First-principles data

formula; symmetry; expt.; theory; result
D03-ordered triiron aluminide; -; density 6.72 g/cm³ (DO3, listed for Cr-containing Fe3Al (about 5% Cr, minor Mo, Nb, Zr, B)); r2SCAN; "density 6.67 g/cm³; energy above competing phases 46 meV/atom; cohesive energy 4.54 eV/atom; states at Fermi level 1.13 per eV per atom"
Zr3TiN4; R-3m; -; PBEsol; net magnetic moment 0.00 μB per atom
MnS; P63/mmc; MnS (F-43m): volume 21.95 Å³/atom (diffraction); r2SCAN; volume 17.0 Å³ per atom
Sc3SbTe3; Pm-3m; -; r2SCAN; "density 5.35 g/cm³; energy above competing phases 110 meV/atom; cohesive energy 4.29 eV/atom; states at Fermi level 0.20 per eV per atom"
WNbKO6; Ima2; -; G₀W₀@r²SCAN (with r²SCAN's spin-orbit coupling added); "calculated least direct gap by G0W0 with spin-orbit coupling 4.81 eV; calculated excess of the least direct gap over the band gap by G0W0 with spin-orbit coupling 0.00 eV"
BaB2S4; Cc; -; diffusion Monte Carlo on cohesion (with LDA's fixed nodes, against r²SCAN+rVV10); correction by diffusion Monte Carlo to the cohesive energy -0.23 eV per atom
CoMn2Ge; Imm2; -; r2SCAN; magnetisation μ0M in r2SCAN 0.00 T
Na2H4Te2O7; P-1; -; diffusion Monte Carlo on cohesion (with LDA's fixed nodes); cohesive energy by diffusion Monte Carlo 3.57 eV per atom
Ga2Si2O7; P-1; -; r2SCAN; volume 11.0 Å³ per atom
Al2Co3Si3O12 garnet; -; -; r²SCAN+U+rVV10; net magnetic moment 0.00 μB per atom
ThTe; Pm-3m; -; r²SCAN+rVV10; formation energy -1.28 eV per atom
MnLi8O6; R-3; -; r2SCAN; "largest atomic moment 2.57 μB; magnetisation 0.00 T; lead of parallel spins over the best other order -1 meV per magnetic atom"